First-principles data

* Sr2BiSb2 (Immm): DFT-r2SCAN E_f -0.92 eV atom⁻¹
* Zr₂Si (I4/mcm, no. 140), ε_biax = +0.8% in the (001) plane: DFT-r2SCAN lattice parameter a 6.681 Å, length of lattice vector c 5.274 Å, mass density 5.939 g cm⁻³, ⟨d_NN⟩ 2.774 Å, distance from silicon to the closest atom in its first coordination shell 2.637 Å, distance from silicon to the furthest atom in its first coordination sphere 2.842 Å [experiment: unstrained Zr2Si (Al2Cu type, I4/mcm): density 6.04 g/cm³; unstrained Zr2Si (CuAl2 type, I4/mcm): a = 6.568 Å]
* Co₄PtNi (P6/mmm, no. 191), under 9 GPa pressure: DFT (LDA) magnetic moment 1.30 μB/atom
* ScInAuAl (Pmmm, no. 47): DFT-r2SCAN mass density 8.415 g cm⁻³, ⟨d_NN⟩ 2.990 Å, lattice parameter a 4.224 Å, b-axis length 4.232 Å, length of lattice vector c 4.236 Å, average distance from the Au site to its 12 nearest neighbors 2.992 Å
* ordered WSi₀.₅Ge₀.₅ (Cmmm, no. 65): HSE12 near-Fermi-level density of states (DOS, window half-width ≈ 0.2 eV) 0.503 states/eV per atom, average v_F 8.552 10⁵ m/s
* Hf₂Mo (Cmcm, no. 63), ε_[010] = +2%, uniaxial: HSE12 computed bandgap energy 0.00 eV
* ordered AlP₀.₄As₀.₆ (Cm, no. 8), under 6 GPa pressure: MACE-MPA-0 (machine-learned potential) wavenumber of the lowest-lying optical phonon at the Brillouin zone centre (negative if imaginary) 84.91 1/cm
* LaMnSi₂ (Cmcm, no. 63): DFT-r2SCAN near-Fermi-level density of states (DOS, window half-width ≈ 0.2 eV) 0.447 states/eV per atom, spin polarisation near the Fermi level -25.49 %, largest local magnetic moment (spin contribution) 3.653 μB [experiment: ordered moment 2.07 μB (for Mn, 2 K, neutron powder diffraction)]